DFT results

Crystal & Symmetry & Method & Remark & Isotropic shear modulus [GPa] & Isotropic Young's modulus [GPa] & Isotropic Poisson's ratio & Elastic constant C11 [GPa] & Elastic constant C12 [GPa] & Elastic constant C13 [GPa] & lab value \\
\hline
rhodium triantimonide & Im3̄ & DFT (LDA) & - & 59.2 & 150 & 0.265 & 205 & 57.3 & 57.3 & - \\
indium monophosphide & - & B3LYP & - & 35.3 & 88.6 & 0.255 & 91.8 & 44.4 & 44.4 & shear modulus 34.3 GPa (isotropic average of measured elastic constants), Young's modulus 89 GPa, Poisson's ratio 0.36, C11 102.2 GPa (single crystal, 298 K), C12 56.1 GPa (zincblende, 300 K) \\
rutile-type cobaltous fluoride & - & revPBE+D3 & D3 may have made this false & 28.6 & 78.2 & 0.369 & 109 & 96.6 & 79.7 & shear modulus 39.2 GPa (single crystal, Voigt-Reuss-Hill average of measured single-crystal constants), Poisson's ratio 0.347 (rutile, 298 K, Hill average from single-crystal elastic constants, ultrasonic pulse) \\
CaZn₂ & Imma & AM05 & - & 26.5 & 67.6 & 0.274 & 114 & 14.3 & 35.5 & - \\
nickel & - & vdW-DF-cx & - & 106 & 273 & 0.293 & 307 & 176 & 176 & shear modulus 78 GPa (approximate), Young's modulus 210 GPa (fcc), Poisson's ratio 0.31 (fcc, 298 K), C11 248.1 GPa (fcc, 298 K), C12 154.9 GPa (fcc, 298 K) \\
eitelite C₂MgNa₂O₆ & - & revPBE & - & 27.9 & 70.1 & 0.258 & 142 & 36.0 & 11.4 & - \\
barium zinc fluoride & Cmc2₁ & optB88-vdW & - & 25.2 & 66.1 & 0.314 & 132 & 44.7 & 63.8 & - \\
CaB6 & Pm-3m & r²SCANh & - & 94.0 & 235 & 0.250 & 461 & 4.6 & 4.6 & Young's modulus 451.11 GPa (293 K) \\
zirconium dodecaboride & Fm3̄m & optB86b-vdW & - & 205 & 475 & 0.160 & 434 & 133 & 133 & C11 443 GPa (low-temperature measurement), C12 129 GPa (low-temperature measurement) \\
orthorhombic indium orthovanadate & - & RPBE & - & 38.9 & 99.4 & 0.276 & 179 & 56.9 & 57.7 & - \\
calcite calcium carbonate & R3̄c & r²SCAN+rVV10 & - & 33.6 & 89.4 & 0.328 & 165 & 70.0 & 64.6 & shear modulus 30.6 GPa (calcite, isotropic polycrystal average), Young's modulus 85 GPa (calcite), Poisson's ratio 0.309 (295 K, Voigt-Reuss-Hill average of measured elastic constants), C11 147.97 GPa (calcite, single crystal, 298 K), C12 57.1 GPa (calcite, single crystal, 298 K), C13 53.5 GPa (Brillouin spectroscopy) \\
BaCrO4 & Pnma & r²SCAN+D4 & - & 15.7 & 43.3 & 0.373 & 95.4 & 51.2 & 39.1 & - \\
hcp Tm & P63/mmc & rev-vdW-DF2 & - & 31.8 & 78.2 & 0.230 & 90.7 & 27.9 & 25.2 & shear modulus 30.4 GPa (hcp, 300 K), Young's modulus 74 GPa (hexagonal), Poisson's ratio 0.217 (hcp), C11 92.5 GPa (ultrasonic velocities at room temperature), C12 33.5 GPa (ultrasonic velocities at room temperature) \\
hcp Co & P63/mmc & AM05 & - & 125 & 320 & 0.282 & 420 & 190 & 127 & shear modulus 80 GPa (298 K), Young's modulus 207 GPa (hcp), Poisson's ratio 0.311 (hcp, polycrystal), C11 307 GPa (hcp), C12 165 GPa (single crystal, 298 K), C13 103 GPa (single crystal, 298 K) \\
tetragonal WSi2 & I4/mmm & B3LYP & - & 190 & 439 & 0.155 & 427 & 97.6 & 84.5 & shear modulus 204 GPa, Young's modulus 468 GPa, Poisson's ratio 0.15 (single crystal, ultrasonic pulse echo at room temperature), C11 442.8 GPa, C12 121.7 GPa, C13 81 GPa \\
benitoite-type BaO₉Si₃Ti & - & BEEF-vdW & - & 56.9 & 145 & 0.274 & 177 & 59.1 & 72.3 & - \\
Ti3SiC2 & P63/mmc & vdW-DF2 & - & 118 & 285 & 0.201 & 315 & 78.0 & 84.3 & shear modulus 143.8 GPa (polycrystal, 298 K, resonant ultrasound spectroscopy), Young's modulus 322 GPa, Poisson's ratio 0.2 (298 K) \\
L12 scandium trialuminide & - & PBE+D3 & - & 79.8 & 187 & 0.171 & 197 & 43.3 & 43.3 & shear modulus 68 GPa (L1_2, 298 K), Young's modulus 164.2 GPa (polycrystal, ultrasonic pulse echo), Poisson's ratio 0.201 \\
α-elemental chromium & - & DFT-PBE & - & 127 & 311 & 0.222 & 437 & 60.8 & 60.8 & shear modulus 115.3 GPa (bcc), Young's modulus 279 GPa (bcc), Poisson's ratio 0.21 (polycrystal, 295 K), C11 339.8 GPa (bcc, 298 K), C12 67.8 GPa (bcc, single crystal, 298 K) \\
Nb2AlC MAX phase & P63/mmc & vdW-DF-cx & - & 120 & 295 & 0.233 & 327 & 99.3 & 125 & shear modulus 117 GPa, Young's modulus 294 GPa (polycrystal), Poisson's ratio 0.21 (polycrystal, ultrasonic speeds of sound) \\
orthorhombic gadolinium ferrite & - & BLYP & - & 63.7 & 168 & 0.317 & 233 & 127 & 109 & - \\
aluminium & - & SCAN & - & 22.3 & 61.1 & 0.373 & 111 & 65.2 & 65.2 & shear modulus 25 GPa (fcc, 298 K), Young's modulus 70 GPa (fcc), Poisson's ratio 0.34 (pure, soft), C11 108 GPa (fcc), C12 61 GPa (face-centred cubic, literature experiment) \\
Ca₃Fe₂O₁₂Si₃ & Ia3̄d & DFT-PBEsol & - & 79.4 & 202 & 0.271 & 262 & 89.0 & 89.0 & shear modulus 90 GPa (andradite garnet), C11 289 GPa (andradite, garnet, single crystal, 298 K, 96 mol% andradite), C12 92 GPa (andradite, garnet, single crystal, 298 K, 96 mol% andradite) \\
B2 caesium bromide & - & MS2 & - & 8.80 & 22.0 & 0.251 & 30.0 & 7.1 & 7.1 & shear modulus 8.8 GPa, Young's modulus 22.7 GPa (polycrystal, 260 K, Hill average computed from single-crystal elastic constants), Poisson's ratio 0.27 (isotropic value compiled from measured elastic data), C11 30 GPa (single crystal, 298 K, adiabatic), C12 8.07 GPa (CsCl type, single crystal, 298 K, adiabatic) \\
cubic strontium titanium trioxide & Pm3̄m & DFT-r2SCAN & - & 122 & 302 & 0.234 & 353 & 108 & 108 & shear modulus 117 GPa (cubic perovskite), Young's modulus 267 GPa, Poisson's ratio 0.23, C11 315.6 GPa (cubic, single crystal, 298 K), C12 102 GPa (cubic, single crystal, 298 K) \\
TmZn & Pm3̄m & DFT-PBEsol & - & 36.9 & 94.6 & 0.283 & 103 & 57.6 & 57.6 & shear modulus 38.1 GPa (single crystal, 300 K, Hill average of measured single-crystal elastic constants), Young's modulus 97 GPa (single crystal, 300 K, Hill average of measured single-crystal elastic constants), Poisson's ratio 0.27 (single crystal, 300 K, Hill average of measured single-crystal elastic constants), C11 103.03 GPa (300 K), C12 55.23 GPa (300 K) \\
bismuth orthosilicate & I4̄3d & r²SCANh & - & 56.8 & 132 & 0.161 & 144 & 25.0 & 25.0 & - \\
potassium lead chloride & P2₁/c & PBE+D3 & it relaxed far from the starting structure & 12.0 & 31.1 & 0.299 & 44.0 & 20.1 & 20.8 & shear modulus 14.3 GPa (G66, approximate), Young's modulus 27 GPa (E3, approximate) \\
Bi₁₂O₂₀Ti & I23 & HSE06+D3 & - & 37.8 & 95.7 & 0.265 & 144 & 30.0 & 30.0 & C11 112 GPa (295 K, piezoelectric resonance), C12 26 GPa (295 K, piezoelectric resonance) \\
1T-vanadium(IV) selenide & - & PBE0 & - & 12.7 & 29.9 & 0.175 & 105 & 18.0 & 1.0 & - \\
kagome-staircase nickel orthovanadate & - & r²SCAN0 & - & 76.7 & 197 & 0.283 & 241 & 99.1 & 96.6 & - \\
perovskite barium metastannate & - & MS2 & - & 96.9 & 238 & 0.225 & 277 & 77.5 & 77.5 & shear modulus 99.9 GPa (cubic, ceramic), Young's modulus 244 GPa (cubic, ceramic, 298 K, about 95% dense), Poisson's ratio 0.22 (cubic, ceramic, 298 K, about 95% dense, derived from measured E and G) \\